Calculated properties

Compound & Space group & System & Functional & Remark & Result & experiment \\
\hline
ZrMoN2 & R-3m & +4.5% uniaxial strain along [1-100] & LDA (VWN) & - & mean density of states in a window of roughly ±0.2 eV centred on E$_{F}$ 0.625 states/eV per atom; ⟨v$_{F}$⟩ 3.762 10⁵ m/s & - \\
PtPdSi & F$\bar{4}$3m & +1.5% (001) biaxial strain & GGA-PBE & - & mean density of states in a window of roughly ±0.2 eV centred on E$_{F}$ 0.424 states/eV per atom; ⟨v$_{F}$⟩ 7.068 10⁵ m/s; average in-plane stress (σ$_{xx}$ + σ$_{yy}$)/2 (tensile > 0) 2.499 GPa & - \\
InNiO$_{3}$ & P4mm & at the lattice parameters of BiNiO$_{3}$ & r²SCAN & - & mean density of states in a window of roughly ±0.2 eV centred on E$_{F}$ 0.358 states/eV per atom & - \\
RhCo & P-6m2 & - & GGA-PBEsol & - & mean density of states in a window of roughly ±0.2 eV centred on E$_{F}$ 1.156 states/eV per atom; ⟨v$_{F}$⟩ 3.465 10⁵ m/s; spin polarization around the Fermi energy -17.15 %; largest local spin magnetic moment μ$_{spin}$ 1.960 μB & - \\
ordered NiIn$_{0.5}$Al$_{1.5}$ & Fmm2 & - & optB88-vdW & - & mean density of states in a window of roughly ±0.2 eV centred on E$_{F}$ 0.437 states/eV per atom & - \\
TiTaAl$_{2}$ & P4/mmm & - & PW91 & - & mean density of states in a window of roughly ±0.2 eV centred on E$_{F}$ 0.645 states/eV per atom & - \\
Ge$_{2}$C$_{3}$ & R$\bar{3}$m & external pressure of 1.5 GPa & r²SCAN & - & mean density of states in a window of roughly ±0.2 eV centred on E$_{F}$ 0.156 states/eV per atom & - \\
CaIn2Si2 & P4mm & +0.5% uniaxial strain along [001] & r²SCAN & - & mean density of states in a window of roughly ±0.2 eV centred on E$_{F}$ 0.142 states/eV per atom & - \\
tetragonal CsO$_{2}$ & I4/mmm & -2% (001) biaxial strain & DFT-LDA & - & mean density of states in a window of roughly ±0.2 eV centred on E$_{F}$ 2.069 states/eV per atom; ⟨v$_{F}$⟩ 1.127 10⁵ m/s; strain energy 4.537 meV per atom; average in-plane stress (σ$_{xx}$ + σ$_{yy}$)/2 (tensile > 0) -1.888 GPa & - \\
ordered AlP$_{0.5}$Sb$_{0.5}$ & P4/mmm & external pressure of 1.5 GPa & GGA-PBEsol & - & mean density of states in a window of roughly ±0.2 eV centred on E$_{F}$ 0.499 states/eV per atom & - \\
PbZnTe$_{2}$ & R$\bar{3}$m & - & GGA-PBEsol & - & mean density of states in a window of roughly ±0.2 eV centred on E$_{F}$ 0.206 states/eV per atom; ⟨v$_{F}$⟩ 6.050 10⁵ m/s & - \\
trigonal ZrGeS3Se & P3m1, no. 156 & - & PBE+D3(BJ) & - & mean density of states in a window of roughly ±0.2 eV centred on E$_{F}$ 0.109 states/eV per atom & - \\
Nb$_{2}$S$_{5}$ & I4/mmm & - & DFT-LDA & - & mean density of states in a window of roughly ±0.2 eV centred on E$_{F}$ 0.442 states/eV per atom & - \\
ordered Bi$_{2}$S$_{1.5}$Te$_{1.5}$ & Immm & external pressure of 2 GPa & PBE+D3(BJ) & - & mean density of states in a window of roughly ±0.2 eV centred on E$_{F}$ 0.640 states/eV per atom & - \\
Mn$_{2}$Al$_{2}$PbGe & P4mm & - & GGA-PBE & - & mean density of states in a window of roughly ±0.2 eV centred on E$_{F}$ 0.598 states/eV per atom; spin polarization around the Fermi energy -64.65 %; largest local spin magnetic moment μ$_{spin}$ 1.715 μB & - \\
Re$_{2}$AlB$_{2}$ & Cmmm & - & DFT-LDA & - & mean density of states in a window of roughly ±0.2 eV centred on E$_{F}$ 0.311 states/eV per atom & - \\
WCr$_{3}$Al$_{2}$C$_{2}$ & P3m1 & - & GGA-PBE & - & mean density of states in a window of roughly ±0.2 eV centred on E$_{F}$ 0.781 states/eV per atom & - \\
SnMoS$_{2}$Se$_{2}$ & P3m1 & -0.8% (0001) biaxial strain & DFT-LDA & - & mean density of states in a window of roughly ±0.2 eV centred on E$_{F}$ 0.281 states/eV per atom; strain energy 0.940 meV per atom; average in-plane stress (σ$_{xx}$ + σ$_{yy}$)/2 (tensile > 0) -0.967 GPa & - \\
WCo2Cu & P3m1 & - & GGA-PBEsol & - & mean density of states in a window of roughly ±0.2 eV centred on E$_{F}$ 1.090 states/eV per atom; ⟨v$_{F}$⟩ 2.702 10⁵ m/s; spin polarization around the Fermi energy -43.30 %; largest local spin magnetic moment μ$_{spin}$ 1.585 μB & - \\
CdSe & Fm$\bar{3}$m & - & LDA (VWN) & doubtful & mean density of states in a window of roughly ±0.2 eV centred on E$_{F}$ 0.241 states/eV per atom & - \\
SrPbSn$_{2}$Se$_{6}$ & P4/mmm & - & LAK & - & mean density of states in a window of roughly ±0.2 eV centred on E$_{F}$ 0.369 states/eV per atom & - \\
B2 CoGa & Pm$\bar{3}$m & (001) biaxial strain, ε$_{∥}$ = -4.5%, ε$_{⊥}$ = 0 & LAK & - & mean density of states in a window of roughly ±0.2 eV centred on E$_{F}$ 0.488 states/eV per atom; ⟨v$_{F}$⟩ 2.895 10⁵ m/s; strain energy 67.03 meV per atom; average in-plane stress (σ$_{xx}$ + σ$_{yy}$)/2 (tensile > 0) -22.91 GPa & - \\
Au$_{3}$Cd & Fm$\bar{3}$m & - & WC & - & mean density of states in a window of roughly ±0.2 eV centred on E$_{F}$ 0.280 states/eV per atom; ⟨v$_{F}$⟩ 13.82 10⁵ m/s & - \\
NbW$_{2}$S$_{5}$Se & - & ultrathin sheet, uniaxial Δa/a$_{0}$ = -1.5%, with a the shortest lattice vector & GGA-PBEsol & - & mean density of states in a window of roughly ±0.2 eV centred on E$_{F}$ 0.390 states/eV per atom & - \\
beta-MnO$_{2}$ & P4$_{2}$/mnm & - & GGA-PBEsol & - & mean density of states in a window of roughly ±0.2 eV centred on E$_{F}$ 0.229 states/eV per atom; largest local spin magnetic moment μ$_{spin}$ 2.425 μB & ordered moment 2.34 μB (for Mn) \\
L12 Fe$_{3}$Ni & Pm$\bar{3}$m & external pressure of 3 GPa & AM05 & - & mean density of states in a window of roughly ±0.2 eV centred on E$_{F}$ 1.478 states/eV per atom; ⟨v$_{F}$⟩ 2.337 10⁵ m/s; spin polarization around the Fermi energy 23.54 %; largest local spin magnetic moment μ$_{spin}$ 1.726 μB & - \\
rutile NbO2 & P42/mnm & - & DFT-LDA & - & mean density of states in a window of roughly ±0.2 eV centred on E$_{F}$ 0.490 states/eV per atom & - \\
Ba2ZrTe4 & I4/mmm & - & RPBE & doubtful & mean density of states in a window of roughly ±0.2 eV centred on E$_{F}$ 0.122 states/eV per atom & - \\
Ru2IrNiAl4 & R-3m & - & DFT-LDA & - & mean density of states in a window of roughly ±0.2 eV centred on E$_{F}$ 0.175 states/eV per atom & - \\
MgCu4Sn & F-43m & +2% uniaxial strain along [110] & GGA-PBEsol & - & mean density of states in a window of roughly ±0.2 eV centred on E$_{F}$ 0.154 states/eV per atom; strain energy 2.756 meV per atom; uniaxial stress (+ tensile, − compressive) 3.190 GPa & - \\
TiHfCN & P4/mmm & -1% (001) biaxial strain & r²SCAN & - & mean density of states in a window of roughly ±0.2 eV centred on E$_{F}$ 0.290 states/eV per atom; ⟨v$_{F}$⟩ 6.838 10⁵ m/s; strain energy 4.449 meV per atom; average in-plane stress (σ$_{xx}$ + σ$_{yy}$)/2 (tensile > 0) -6.483 GPa & - \\
Ga2NP & P-3m1 & on the lattice of Al2NP & DFT-LDA & - & mean density of states in a window of roughly ±0.2 eV centred on E$_{F}$ 0.275 states/eV per atom; ⟨v$_{F}$⟩ 10.73 10⁵ m/s & - \\